Computed values

crystal; space group; case; method; result; measured
AlYO₃; R3̄c, no. 167; cell parameters taken from LaAlO₃; DFT-PBEsol; "min. optical phonon freq. at Γ (imag. as negative) -99.42 cm-1; average ε_∞ 4.289; n_∞ (orientational average) 2.071; refractive index difference n_e − n_o -0.045"; "unstrained AlYO3 (Pnma): refractive index = 1.938 (at 589 nm), size of the birefringence = 0.017 (single crystal, at 589 nm); unstrained AlYO3 (orthorhombic distorted perovskite (Pbnm), Pnma): electronic permittivity = 3.7 (single crystal, along c, 300 K, spectroscopic ellipsometry)"
anatase TiO₂; I4₁/amd, no. 141; biaxially strained by -3% in the (110) plane; RPBE; min. optical phonon freq. at Γ (imag. as negative) 57.87 cm-1; -
Ba2ZrSnO6; P4/mmm; -; SevenNet-l3i5 (machine-learned potential); min. optical phonon freq. at Γ (imag. as negative) 79.26 cm-1; -
HgCdSSe; P3m1, no. 156; biaxially strained by -2% in the (0001) plane; PET-OMAD-S (machine-learned potential); min. optical phonon freq. at Γ (imag. as negative) 23.61 cm-1; -
AlGaInSb₃; P3m1, no. 156; -; PET-MAD-S 1.6+D3(BJ) (machine-learned potential); min. optical phonon freq. at Γ (imag. as negative) 34.97 cm-1; -
ZnO; P4₂/mnm, no. 136; -2.25% [100] uniaxial strain; vdW-DF2; min. optical phonon freq. at Γ (imag. as negative) 47.06 cm-1; -
MgCdZn2O4; Amm2; +1.6% uniaxial strain along [010]; PET-OMat-S (machine-learned potential); min. optical phonon freq. at Γ (imag. as negative) 55.27 cm-1; -
AlCuPt; P3m1, no. 156; -; DFT-PBEsol; min. optical phonon freq. at Γ (imag. as negative) 86.53 cm-1; -